Calculated properties

Within hybrid DFT (HSE06), Al₂WO₆(112̄0) (P3̄1m, No. 162) (7.2 Å film) (remark: doubtful: the cell's symmetry or starting geometry may have kept it from a lower structure) is found to have a calculated smallest direct gap of 3.536 eV. The (010) surface of KCaBrI2 (P21/m) (9.1 Å film) was studied in HSE03, where its calculated smallest direct gap equals 4.593 eV. RhAsTe(010) (P2₁/c, No. 14) (6.2 Å film) was studied in DFT (PBEsol) (remark: doubtful: the gap is so narrow that the bands may be crossed or inverted), where its calculated smallest direct gap equals 0.280 eV. BeZn₃Te₄ (I4̄2m, No. 121) was studied in hybrid DFT (HSE06), where its calculated smallest direct gap equals 2.672 eV. A 2D sheet of CuBiSeTe (R3̄m, No. 166) (2 layers) was studied in DFT (LDA), where its calculated smallest direct gap equals 0.325 eV. The (110) surface of Ga2SiS (I-42d) (7.8 Å film) was studied in HISS, where its calculated smallest direct gap equals 2.013 eV. A 2D sheet of TiSnS₃Se (Cm, No. 8) (1 layer) was studied in GAM (remark: doubtful: the gap is so narrow that the bands may be crossed or inverted), where its calculated smallest direct gap equals 0.676 eV. YMoN₃ (P2₁/m, No. 11) was studied in HISS+SOC, where its calculated smallest direct gap equals 2.861 eV. CdHgTe₂(110) (I4̄2d, No. 122) (6.9 Å film) was studied in DFT (r2SCAN), where its calculated smallest direct gap equals 1.411 eV. MgCd3Zn2S6 (P31m) was studied in HSE12, where its calculated smallest direct gap equals 3.058 eV. Li5NBr2 (Immm) was studied in hybrid DFT (HSE06), where its calculated smallest direct gap equals 3.441 eV. A 2D sheet of SnGeS₂Se₂ (Cm, No. 8) (1 layer) was studied in HSE06+D3, where its calculated smallest direct gap equals 1.271 eV and its hole mass (harmonic mean over directions) equals 0.527 m_e. Zn₅STe₄ (Imm2, No. 44) was studied in r²SCAN+SOC, where its calculated smallest direct gap equals 1.263 eV. Within DFT (PBEsol), CsCuSe (Cmcm, No. 63) is found to have a calculated smallest direct gap of 1.471 eV. Within HISS, Cd₂SSe(001) (Pmmn, No. 59) (7.8 Å film) is found to have a calculated smallest direct gap of 1.112 eV. CaBiO₂I (Cmcm, No. 63) was studied in hybrid DFT (HSE06), where its calculated smallest direct gap equals 4.133 eV. The (100) surface of Fr4OCl2 (I4/mmm) (14.5 Å film) was studied in hybrid DFT (HSE06), where its calculated smallest direct gap equals 1.320 eV. K₅AuP₂(112̄0) (R3̄m, No. 166) (5.6 Å film) was studied in hybrid DFT (HSE06), where its calculated smallest direct gap equals 0.327 eV. Within HSEsol, In₃P₂As(101̄0) (P6₃mc, No. 186) (7.3 Å film) is found to have a calculated smallest direct gap of 1.622 eV. Within optB88-vdW, Ba₂Se₃(010) (P1̄, No. 2) (9.8 Å film) is found to have a calculated smallest direct gap of 1.923 eV. Within HISS, NaAlSe₂(001) (C2/m, No. 12) (16.9 Å film) is found to have a calculated smallest direct gap of 4.094 eV. K₄BeP₂ (R3̄m, No. 166) was studied in vdW-DF3-opt1, where its calculated smallest direct gap equals 1.072 eV. Cd₅SeTe₄(100) (I4̄m2, No. 119) (6.8 Å film) was studied in PBEsol+D3, where its calculated smallest direct gap equals 1.433 eV. Experimentally, bulk Cd5SeTe4 (alloy, F-43m) has a band gap of 1.43 eV (photoluminescence). A sheet of InNbO3 (R-3) (1 layer) was studied in rVV10, where its calculated smallest direct gap equals 2.773 eV. Within hybrid DFT (HSE06), TlTaSe₃(001) (Pnma, No. 62) (22.1 Å film) is found to have a calculated smallest direct gap of 0.985 eV. The (010) surface of RbLiCd3O4 (Cm) (5.5 Å film) was studied in hybrid DFT (HSE06), where its calculated smallest direct gap equals 2.082 eV. Ba₂Zn₂O₂SeTe(112̄0) (P3m1, No. 156) (10.5 Å film) was studied in DFT (LDA), where its calculated smallest direct gap equals 1.816 eV. Within hybrid DFT (HSE06), CdHg₂SSe₂(100) (Cmc2₁, No. 36) (6.4 Å film) is found to have a calculated smallest direct gap of 2.312 eV. Within HSE03+SOC, CsKZnSn (Ama2) is found to have a calculated smallest direct gap of 1.010 eV and a hole mass (harmonic mean over directions) of 1.387 m_e. In₃PSb₂(010) (Cm, No. 8) (13.4 Å film) was studied in DFT (r2SCAN), where its calculated smallest direct gap equals 0.821 eV. Within WC, LiCaSb (Pnma) is found to have a calculated smallest direct gap of 0.523 eV. MgHg₂S₃ (Cmc2₁, No. 36) was studied in hybrid DFT (HSE06), where its calculated smallest direct gap equals 1.713 eV.